Compound; Space group; System; Method; Remark; Result; experimental value
BiSb3SeTe5; -; sheet; GLLB-SC; -; theoretical band gap 1.4 eV; -
BiSbSe3; -; sheet, in-plane ε_xx = ε_yy = +2.25%; r²SCAN+D4; doubtful; ionization energy 6.0 eV; -
In4PN3; P-43m, cubic; -; MACE-MPA-0 (machine-learned potential); -; bulk modulus 108 GPa; -
zinc-blende BP; F-43m; +3% uniaxial strain along [111]; PBE+D3(BJ); -; lowest optical phonon at the zone centre (negative if imaginary) 777.3 cm⁻¹; -
alpha-tungsten disilicide; -; -2.25% (100) biaxial strain; DFT (PBE); without LO-TO splitting; highest zone-center phonon 473 cm⁻¹; WSi2 (I4/mmm): highest zone-centre phonon 450 cm⁻¹ (film, Raman scattering)
Nb2MoSi6; C222; -2.25% biaxial strain in the (001) plane; DFT (PBEsol); -; volume 14 Å³ per atom; -
GeSn5N8; Pm; +2% biaxial strain in the (001) plane; MACE-MPA-0 (machine-learned potential); -; "energy relative to the unstrained cell 7.111 meV/atom; mean in-plane stress, positive in tension 3.492 GPa"; -
MoTiHf2N4; P4mm, tetragonal; -; PET-OMat-S (machine-learned potential); -; volume 11 Å³ per atom; -
Al2SrSi2; P-3m1, trigonal; under 6 GPa pressure; r2SCAN meta-GGA; -; "density of states within about 0.2 eV of the Fermi level 0.102 states/eV per atom; melting point 1286 K"; Al2SrSi2 (P-3m1) at ambient pressure: melting point 1293 K (thermal analysis)
AgCuS (silver copper sulfide); Cmcm, orthorhombic; under 5 GPa pressure; DFT-LDA; -; volume 15 Å³ per atom; AgCuS (Cmcm) at ambient pressure: volume 18.00 Å³/atom (diffraction)
TiHfPbSrO6; Pmm2, orthorhombic; ε = -3.6% along [100], all other strain components zero; DFT (PBEsol); -; electron effective mass 0.80 electron masses; -
Al4Sb3As; P-43m, cubic; -; DFT (PBEsol); -; "elastic constant C44 39.78 GPa; Poisson's ratio (Hill average) 0.270; Vickers hardness (empirical estimate) 4.712 GPa; longitudinal speed of sound in a polycrystal 4.889 km/s; transverse speed of sound in a polycrystal 2.746 km/s; elastic Debye temperature 301.4 K"; -